Computed values

C10H9BrClNO2 (P2_1), P = 8 GPa; r2SCANh; calculated electronic band gap 4.5 eV
Zr3PbC (Cmcm), ε_biax = +1.6% in the (010) plane; PET-OMat-S (machine-learned potential); mean atomic volume 20 Å³/atom
Al2B4As3PSb2 (Cm), -3% strain applied along the [010] axis; hybrid DFT (HSE06); CBM effective mass 0.31 m0
CrGaBr2F (P4/mmm), AFM, alternating (110) planes; DFT (PBEsol); net magnetization 0.0 Bohr magnetons per atom
SO2 (Aea2), +0.8% uniaxial strain along [100]; r2SCAN+D3(BJ); strong-absorption onset (α = 10 μm⁻¹) 3.822 eV; R(589 nm) 7.888 %; n(589 nm) 1.781; imaginary part of the refractive index at 589 nm 0.000; n(193 nm) 1.195; imaginary part of the refractive index at 193 nm 0.057 [lab value: SO2 (Aea2): refractive index 1.48 (film, at 670 nm, 85 K, two-angle laser interferometry)]
NiCu2 (Cmmm), lattice fixed to that of NiAu2; DFT (r2SCAN); ⟨dNN⟩ 2.669 Å; mean Cu-site bond distance (CN = 12) 2.799 Å
Na9NTe3 (Pm-3m); hybrid DFT (HSE06); calculated electronic band gap 1.6 eV
MnPtSi2 (P2_1); MACE-MPA-0 (machine-learned potential); mean atomic volume 13 Å³/atom
AsCl3 (R-3), P = 6 GPa; GW (G0W0 from PBE); calculated electronic band gap 4.8 eV
LaNiRuSn2 (P4/nmm); DFT (r2SCAN); enthalpy of formation -0.5 eV atom⁻¹
Br (C2/m); DFT (LDA); calculated minimum direct band gap 0.174 eV
TaP (I4_1md), -1% strain applied along the [001] axis; DFT (r2SCAN); strain energy per atom 1.033 meV per atom; uniaxial stress (+ tensile, − compressive) -2.273 GPa
K6OSe2 (P-3m1), applied [1-100]–[0001] shear of +3%; DFT (PBEsol); strong-absorption onset (α = 10 μm⁻¹) 2.955 eV; R(589 nm) 14.70 %; n(589 nm) 2.236; imaginary part of the refractive index at 589 nm 0.114; n(193 nm) 1.147; imaginary part of the refractive index at 193 nm 1.284
YbMn2Pb2 (I4/mmm); DFT (PBEsol) (remark: not the ground state; without LO-TO splitting); highest Γ-point phonon frequency 215 1/cm
ZnSnO3 (Amm2); hybrid DFT (HSE06); calculated electronic band gap 2.2 eV [lab value: ZnSnO3 (R-3): band gap 3.7 eV (powder, optical absorption)]
Fe6GaGe (P-6m2); revTPSS; calculated electronic band gap 0.0 eV
CrNi3S4 (P-43m); PBEsol+DMFT; maximum long-time d-shell magnetic moment in the paramagnetic phase 0.220 μ_B; instantaneous d-shell moment (maximum over sites) 1.930 μ_B; mass enhancement m*/m 1.529
Cu3AgO4 (Cmmm); hybrid DFT (HSE06) (remark: doubtful: it includes the strain energy of another functional's geometry); configurational energy (Fmmm ordering taken as zero) 44.26 meV per atom
SnGe2STe2 (P-3m1), P = 1 GPa; r2SCAN-L; calculated electronic band gap 0.0 eV
WTi4 (C2/m); DFT (PBEsol); electronic density of states near the Fermi level (within about 0.2 eV) 1.423 states/eV per atom; GH 49.97 GPa; modulus of elasticity (Hill average) 133.4 GPa; Poisson's ratio from the Hill-averaged bulk and shear moduli 0.335; polycrystalline longitudinal elastic wave velocity vl 5.114 km/s; transverse acoustic velocity vT in polycrystalline form 2.547 km/s
ordered Mg0.5Hg0.5Se (P-4m2); PET-OMat-S (machine-learned potential); enthalpy of formation -0.7 eV atom⁻¹
RuIn3 (P4_2/mnm); hybrid DFT (HSE06); lattice parameter a 7.007 Å; c 7.267 Å; ρ_calc 8.295 g/cc; ⟨dNN⟩ 2.664 Å; minimum distance from In to its nearest neighbors 2.649 Å; longest In–neighbour distance in the first coordination sphere 2.774 Å [lab value: a = 6.995, c = 7.236 Å (powder X-ray diffraction)]
Al2GaPAs2 (Imm2), applied [100]–[001] shear of +6.75%; DFT (LDA); directionally averaged hole effective mass (harmonic mean) 0.230 m0; strain energy per atom 17.53 meV per atom; shearing stress 3.855 GPa
FePd6Mn (P4/mmm); OFR2; calculated electronic band gap 0.0 eV